NaCaAsO4 [Cmcm, #63]
functional: HSE
calculated smallest valence-to-conduction band separation at the same k-point: 5.53 eV
calculated SOC-corrected band gap: 5.53 eV

Ge2Si [P42/ncm, #138]
functional: HSE
calculated smallest valence-to-conduction band separation at the same k-point: 2.07 eV
calculated SOC-corrected band gap: 1.26 eV

BaF2 (barium fluoride) [P-62m, #189]
functional: HSE
calculated smallest valence-to-conduction band separation at the same k-point: 8.42 eV
calculated SOC-corrected band gap: 8.36 eV
experiment: BaF2 (Fm-3m): smallest direct gap = 11.0 eV (far-UV reflectance), band gap = 10.6 eV (probably a direct gap, at 298 K, by two-photon absorption)

Lu2Y2C3 [I-4]
functional: HSE
calculated smallest valence-to-conduction band separation at the same k-point: 1.12 eV
calculated SOC-corrected band gap: 1.10 eV

beta-sodium gallate
functional: HSE
calculated smallest valence-to-conduction band separation at the same k-point: 4.69 eV

AgSbSe2 (silver antimony selenide) [Pnma, #62]
functional: HSE
calculated smallest valence-to-conduction band separation at the same k-point: 1.58 eV

Ca3TeSeS [Imm2]
functional: HSEsol
calculated smallest valence-to-conduction band separation at the same k-point: 2.81 eV
calculated SOC-corrected band gap: 2.20 eV
crystal density: 3.76 g/cm^3
formation energy with respect to competing phases: 46 meV atom⁻¹

CuZnGeO4 [P4122, #91]
functional: HSE
calculated smallest valence-to-conduction band separation at the same k-point: 3.47 eV
crystal density: 6.07 g/cm^3
formation energy with respect to competing phases: 24 meV atom⁻¹

Ac2MgGeO6 [Cmc21, #36]
functional: HSE
calculated smallest valence-to-conduction band separation at the same k-point: 4.88 eV
calculated SOC-corrected band gap: 4.70 eV
crystal density: 7.01 g/cm^3
formation energy with respect to competing phases: 114 meV atom⁻¹

SrPbSe2 [R-3m, #166]
functional: r2SCAN+rVV10
calculated smallest valence-to-conduction band separation at the same k-point: 1.85 eV

AgMgPS4 [Pc, #7]
functional: HSE
calculated smallest valence-to-conduction band separation at the same k-point: 3.22 eV

NaMg3Ga3Te8 [P-4, #81]
functional: HSE
calculated smallest valence-to-conduction band separation at the same k-point: 2.25 eV
calculated SOC-corrected band gap: 1.97 eV

CaCdBe2F8 [I-4m2]
functional: HSE
calculated smallest valence-to-conduction band separation at the same k-point: 8.42 eV

SrHfF6 [Fm-3m, #225]
functional: HSE
calculated smallest valence-to-conduction band separation at the same k-point: 9.28 eV

AsTeSe [C2/m]
functional: HSE
calculated smallest valence-to-conduction band separation at the same k-point: 0.65 eV

Ca4PdO6 [R-3c, #167]
functional: HSE
calculated smallest valence-to-conduction band separation at the same k-point: 3.59 eV

Pb3O2(OH)2 [R3c, #161]
functional: HSE
calculated smallest valence-to-conduction band separation at the same k-point: 3.07 eV

CdS2 [Pbca]
functional: HSE
calculated smallest valence-to-conduction band separation at the same k-point: 2.22 eV
calculated SOC-corrected band gap: 2.07 eV

CaSnSe2 [R-3m, #166]
functional: HSE
calculated smallest valence-to-conduction band separation at the same k-point: 1.44 eV
calculated SOC-corrected band gap: 1.38 eV

Pb3Ir2S3 [R-3]
functional: HSE
calculated smallest valence-to-conduction band separation at the same k-point: 0.58 eV

La2AlO3N [I4mm, #107]
functional: HSE
calculated smallest valence-to-conduction band separation at the same k-point: 2.20 eV
calculated SOC-corrected band gap: 2.13 eV

Bi3Al3W2Se13 [P312], no spin
functional: HSE06+D3
calculated smallest valence-to-conduction band separation at the same k-point: 1.24 eV
crystal density: 6.81 g/cm^3

Ga2Si2O7 [P21/c, #14]
functional: HSE
calculated smallest valence-to-conduction band separation at the same k-point: 5.57 eV

SrGdAlO4 [Cmcm, #63]
functional: HSE
calculated smallest valence-to-conduction band separation at the same k-point: 4.72 eV

Ga2AlAs3 [Pmn21, #31]
functional: HSE
calculated smallest valence-to-conduction band separation at the same k-point: 1.86 eV

MgAlBO4 [P21/m, #11]
functional: HSE
calculated smallest valence-to-conduction band separation at the same k-point: 7.17 eV

BeCdGe2P4 [I-4]
functional: HSE
calculated smallest valence-to-conduction band separation at the same k-point: 2.01 eV
crystal density: 4.08 g/cm^3
formation energy with respect to competing phases: 46 meV atom⁻¹

SrGa12O19 (strontium hexagallate) [P63/mmc, #194]
functional: HSE
calculated smallest valence-to-conduction band separation at the same k-point: 3.99 eV

two-layer pseudowollastonite (calcium metasilicate) [C2/c, #15]
functional: SCAN
calculated smallest valence-to-conduction band separation at the same k-point: 5.45 eV

Eu2Pt2O7 [Fd-3m]
functional: HSE
calculated smallest valence-to-conduction band separation at the same k-point: 2.52 eV

BeCdSi2As4 [I-4, #82]
functional: HSE
calculated smallest valence-to-conduction band separation at the same k-point: 1.84 eV
calculated SOC-corrected band gap: 1.69 eV

HgIr2Se4 [Fd-3m]
functional: HSE
calculated smallest valence-to-conduction band separation at the same k-point: 1.40 eV
calculated SOC-corrected band gap: 1.17 eV